Q: What does GFN1-xTB (tight binding) give for In₂Ga₂AsP₃ (#6)?
A: The volume is 24 Å³/atom.

Task: estimate the MACE-MPA-0 (machine-learned potential) result for RuB₂ (#59).
Answer: volume 9 Å³/atom
Measurements on RuB2 (Pmmn) find a volume of 8.97 Å³/atom (diffraction).

Task: estimate the PET-OMat-S (machine-learned potential) result for In3YN4 (P21/m).
Answer: volume 13 Å³/atom

Q: What does PET-MAD-S 1.6 (machine-learned potential) give for ZnCd3Te4 (P-43m)?
A: The volume is 33 Å³/atom.

Q: What does PBE+D4 give for NaAg4Cl5 (P-1)?
A: The volume is 22 Å³/atom.

Q: What does MACE-MPA-0+D3(BJ) (machine-learned potential) give for orthorhombic GdScO₃?
A: The volume is 12 Å³/atom.
When GdScO3 (Pnma) is measured, the volume is 12.47 Å³/atom (diffraction).

Task: estimate the PBEsol result for Si₄Ge₃C (#215).
Answer: volume 18 Å³/atom

Q: What does LDA give for BN (#187)?
A: The volume is 9 Å³/atom.
Experiment gives BN (F-43m) a volume of 5.91 Å³/atom (diffraction).

Q: What does MACE-MPA-0 (machine-learned potential) give for CaO?
A: The volume is 14 Å³/atom.
In experiments on it, the volume is 13.92 Å³/atom (298 K, diffraction).

Task: estimate the r2SCAN result for MnP-type WP (Pnma).
Answer: volume 15 Å³/atom
In the lab, it shows a volume of 14.39 Å³/atom (diffraction).

Q: What does PBE give for CsLi₂AuS₂ (#12)?
A: The volume is 33 Å³/atom.

Q: What does PET-MAD-S 1.6 (machine-learned potential) give for Ti₂WSi₆ (#12)?
A: The volume is 14 Å³/atom.

Task: estimate the PBE+D3(BJ) result for In₆Se₅S (#8).
Answer: volume 29 Å³/atom

Q: What does PBEsol give for rutile GeO₂ (#136)?
A: The volume is 9 Å³/atom.
In the lab, it shows a volume of 9.20 Å³/atom (diffraction).

Q: What does PET-OMAD-S (machine-learned potential) give for MgZnSe₂ (#160)?
A: The volume is 24 Å³/atom.

Task: estimate the MACE-MPA-0 (machine-learned potential) result for BaSrTi2O6 (P4/mmm).
Answer: volume 13 Å³/atom

Q: What does PBEsol give for luzonite AlGa3As4 (P-43m)?
A: The volume is 23 Å³/atom.

Task: estimate the MACE-MPA-0 (machine-learned potential) result for In₆AlGaP₈ (#6).
Answer: volume 25 Å³/atom

Task: estimate the LDA result for FeB₄ (#58).
Answer: volume 7 Å³/atom
In experiments on FeB4 (Pnnm), the volume is 7.28 Å³/atom (diffraction).

Task: estimate the PET-MAD-S 1.6+D3(BJ) (machine-learned potential) result for Al3In5Ga2As10 (Pm).
Answer: volume 25 Å³/atom

Q: What does PBEsol give for Cs₂PbCdBr₅Cl (#47)?
A: The volume is 36 Å³/atom.

Task: estimate the PBE result for HfTiO4 (P21/m).
Answer: volume 12 Å³/atom

Task: estimate the PET-OMat-S (machine-learned potential) result for NaZnAs (#129).
Answer: volume 21 Å³/atom

Q: What does PET-OMat-S (machine-learned potential) give for Cd₄SeS₂Te (#6)?
A: The volume is 30 Å³/atom.